## cubic niobium nickel silicide NbNiSi in No. 216
PBE results
B_0: 177 GPa

## monoclinic scandium aluminum gallium nitride Sc2AlGa3N6 in No. 6
PBEsol results
formation energy: -0.9 eV per atom

## rhombohedral Na2CdSe2O6 in No. 166
PBE0@PBE results
computed direct band gap: 6.191 eV

## rhombohedral barium rhodium iron oxide Ba3RhFeO6 in No. 167
PBE+U results
max. atomic spin moment m_s: 4.210 μB

## Pd3Nb2Se8 in Pbam, +2% biaxial strain in the (001) plane
r2SCAN results
distance from selenium to the furthest atom in its first coordination sphere: 2.692 Å
ε_⊥ (normal to the (001) plane): -0.316 %

## AlB2-type HfB2, [0001] axis strained by +1.6%, remaining dimensions unchanged
MACE-MPA-0 (machine-learned potential) results
lowest Γ-point phonon frequency excluding acoustic modes (imaginary reported as negative): 351.6 cm-1

## hexagonal Si3N4 in No. 176, optimized under 20 GPa with P63 as input
GFN1-xTB (tight binding) results
volume per atom: 10 A^3/atom
measured: Si3N4 (P63/m) at ambient pressure: volume 10.39 Å³/atom (150 K, diffraction)

## MnCoB2 in Pmn21, -0.8% uniaxial strain along [100]
PBE results
volume per atom: 8 A^3/atom

## hexagonal molybdenum silver sulfide Mo3AgS3 in No. 176
GFN1-xTB (tight binding) results
lowest Γ-point phonon frequency excluding acoustic modes (imaginary reported as negative): -75.25 cm-1

## cubic perovskite CsMgF3
PBEsol results
static dielectric constant κ: 8

## orthorhombic Li3PS2Se2 in No. 42
PBE results
remark: without LO-TO splitting
highest-frequency Γ mode without LO–TO splitting: 520 cm-1

## cubic SbNa3
GW (G₀W₀@PBE) results
computed direct band gap: 1.115 eV
measured: SbNa3 (hexagonal, Na3As type, P63/mmc): band gap 1.1 eV (n-type)

## Sn2SSe, sheet
PET-OMat-S (machine-learned potential) results
lowest Γ-point phonon frequency excluding acoustic modes (imaginary reported as negative): -73.98 cm-1

## trigonal Ni3AgCuIn intermetallic in No. 156
MACE-MPA-0 (machine-learned potential) results
elastic stiffness c11: 220.4 GPa
elastic stiffness c12: 105.2 GPa
elastic stiffness c13: 73.95 GPa
elastic stiffness c33: 242.7 GPa
elastic stiffness c44: 22.84 GPa

## trigonal PbSi3Ge4 in No. 156
GFN1-xTB (tight binding) results
volume per atom: 25 A^3/atom

## L10 FePd in P4/mmm, spins alternating (001) planes
PBE results
computed band gap: 0.0 eV

## monoclinic tin tungsten oxide SnWO5 in No. 9, uniaxial strain ∥ [010]: -1%
PBEsol results
strain energy E_s: 0.572 meV per atom
σ (uniaxial, tension positive): -1.271 GPa

## monoclinic hafnium titanium nickel silicide HfTi2NiSi4 in No. 6, uniaxial strain ∥ [001]: -1.5%
PBE results
DOS within ~0.2 eV of E_F: 0.480 states/eV per atom

## tetragonal TiTaW2Mo4 intermetallic in No. 123
PET-OMAD-S (machine-learned potential) results
remark: without LO-TO splitting
highest-frequency Γ mode without LO–TO splitting: 278 cm-1

## cubic ordered Mg0.75Cd0.25 in No. 221, [001] axis strained by +2.4%, remaining dimensions unchanged
PBEsol results
mean nearest-neighbour distance: 3.114 Å
minimum distance from Mg to its nearest neighbors: 3.114 Å
distance from magnesium to the furthest atom in its first coordination sphere: 3.151 Å

## monoclinic NaMgHCl2 in No. 10
PBEsol results
lowest Γ-point phonon frequency excluding acoustic modes (imaginary reported as negative): 49.87 cm-1

## tetragonal titanium nickel phosphide Ti4NiP in No. 124
PET-OMat-S (machine-learned potential) results
shear modulus (VRH average): 54.98 GPa
Hill-averaged Young's modulus: 146.1 GPa
elastic stiffness c11: 214.3 GPa
elastic stiffness c12: 138.1 GPa
elastic stiffness c13: 84.61 GPa
elastic stiffness c33: 238.9 GPa

## cubic iron aluminum boride Fe3Al2B in No. 212
PBE results
formation energy: -0.2 eV per atom

## rhombohedral calcium cadmium fluoride CaCdF4 in No. 166
HSE06@PBE results
computed direct band gap: 6.603 eV

## NiCu in Pm-3m
PBEsol results
volume per atom: 11 A^3/atom

## cubic CaTiO3
PET-OMat-S (machine-learned potential) results
remark: without LO-TO splitting
highest-frequency Γ mode without LO–TO splitting: 559 cm-1

## orthorhombic BiSbO4 in No. 65, under biaxial strain of +1.6% in the (001) plane, other dimensions fixed
PBEsol results
remark: doubtful
electron band mass: 0.36 m0

## B2 NiTi in No. 221
PBE results
D_calc: 6.484 g/cc
mean nearest-neighbour distance: 2.607 Å
cell length a: 3.011 Å
Ni-site bond length averaged over the 8 nearest neighbours: 2.607 Å
measured: density 6.45 g/cm³ (high-temperature phase, Nitinol, near-equiatomic), a = 3.015 Å

## trigonal Co5Cu intermetallic in No. 164, biaxially strained by -1.6% in the (0001) plane
WC results
computed band gap: 0.0 eV

## orthorhombic tin oxide SnO2 in No. 20
PBE+U results
electron band mass: 0.76 m0
measured: SnO2 (P42/mnm): electron mass 0.3 m_e (density-of-states)

## tetragonal titanium gallium tin germanide Ti2Ga2SnGe in No. 99, uniaxial strain ∥ [110]: -1%
LDA results
computed band gap: 0.0 eV

## tetragonal CuSn3 intermetallic in No. 123
PBEsol results
(ρλ)_ab: 7.386 10⁻¹⁶ Ω m²
c-axis resistivity–mean free path product: 8.433 10⁻¹⁶ Ω m²